1. KCoF3 [P4/mmm], under an applied pressure of 1.5 GPa: GGA-PBEsol volume 12.9 Å³/atom; vs lab value: KCoF3 (Pm-3m) at ambient pressure: volume 13.49 Å³/atom (diffraction)
2. B1 LaAs, -3.6% isotropic strain within the (001) plane: LDA volume 26.2 Å³/atom; vs lab value: unstrained LaAs (Fm-3m): volume 28.72 Å³/atom (diffraction)
3. rock-salt VC [Fm-3m]: CHGNet 0.3.0 (machine-learned potential) volume 9.0 Å³/atom; vs lab value: volume 9.14 Å³/atom (diffraction)
4. Sc2InN3 [I4/mmm], uniaxial strain ε = +1.5% along [110]: MACE-MPA-0+D3(BJ) (machine-learned potential) volume 11.8 Å³/atom
5. CuAlO2 [P4mm]: LDA volume 10.1 Å³/atom; vs lab value: CuAlO2 (R-3m): volume 10.04 Å³/atom (diffraction)
6. TiVCu3In3 [P4mm]: GGA-PBEsol volume 15.9 Å³/atom
7. HfSn3S8 [R-3m]: PET-OMat-S+D3(BJ) (machine-learned potential) volume 22.9 Å³/atom
8. In4GaPAs4 [I4mm], uniaxial strain ε = -3% along [100]: GGA-PBE volume 22.3 Å³/atom
9. B2 GdCu: GGA-PBE volume 21.7 Å³/atom; vs lab value: volume 21.47 Å³/atom (diffraction)
10. FeO [Fm-3m], +2.4% isotropic strain within the (111) plane: WC volume 9.7 Å³/atom; vs lab value: unstrained FeO (Fm-3m): volume 10.12 Å³/atom (298 K, diffraction)
11. Ni2OSe [R-3m]: LDA volume 11.2 Å³/atom
12. MgZnSe2 [R-3m], uniaxial strain ε = +1% along [0001]: PET-OMat-S (machine-learned potential) volume 20.3 Å³/atom
13. quartz-type GeO2: RPBE volume 15.2 Å³/atom; vs lab value: volume 13.53 Å³/atom (diffraction)
14. AuGaSeTe [P3m1], under an applied pressure of 2 GPa: MACE-MPA-0 (machine-learned potential) volume 27.7 Å³/atom
15. wurtzite GaAs [P6_3mc], +1% isotropic strain within the (10-10) plane: MACE-MPA-0 (machine-learned potential) volume 24.0 Å³/atom; vs lab value: unstrained GaAs (F-43m): volume 22.59 Å³/atom (diffraction)
16. CsCl-type InRh [Pm-3m]: AM05 volume 16.2 Å³/atom; vs lab value: volume 16.32 Å³/atom (diffraction)
17. Al2PAs [R3m], under an applied pressure of 2 GPa: GGA-PBE volume 21.6 Å³/atom
18. InBNAs [P3m1]: r2SCAN+rVV10 volume 16.1 Å³/atom
19. Cs2CdSeSO6 [R3m]: CHGNet 0.3.0 (machine-learned potential) volume 19.0 Å³/atom
20. Dy7Co3B8 [P6/mmm]: GGA-PBE volume 14.6 Å³/atom
21. orthorhombic ZnGeN2: PBE+D3 volume 11.7 Å³/atom; vs lab value: volume 11.40 Å³/atom (diffraction)
22. FeGa2Se4 [P-42m]: GGA-PBEsol (remark: not the ground state) volume 23.3 Å³/atom
23. Zn2TeSe [P-4m2], +1% isotropic strain within the (100) plane: GGA-PBE volume 26.8 Å³/atom
24. Pb3Zr2TiO9 [Amm2], -3% isotropic strain within the (100) plane: r2SCAN+rVV10 volume 13.3 Å³/atom